First-principles data

Calculations on HfLu3Pd4 (#8) with HSE06 hybrid DFT (remark: without LO-TO splitting) yield an ω_max(Γ) of 156 cm⁻¹.

With r2SCAN meta-GGA, we obtain for Al9Nb2Ti (#69) (at 2.5 GPa) (remark: without LO-TO splitting) an ω_max(Γ) of 396 cm⁻¹.

With r2SCAN meta-GGA, we obtain for O6Pd2Zr (#162) (remark: without LO-TO splitting) an ω_max(Γ) of 728 cm⁻¹.

With r2SCAN+D3(BJ), we obtain for SrO2 (Cmcm) (+2.25% uniaxial strain along [001]) (remark: without LO-TO splitting) an ω_max(Γ) of 894 cm⁻¹. Experiment gives unstrained SrO2 (I4/mmm) a highest zone-centre phonon of 865 cm⁻¹ (powder, Raman).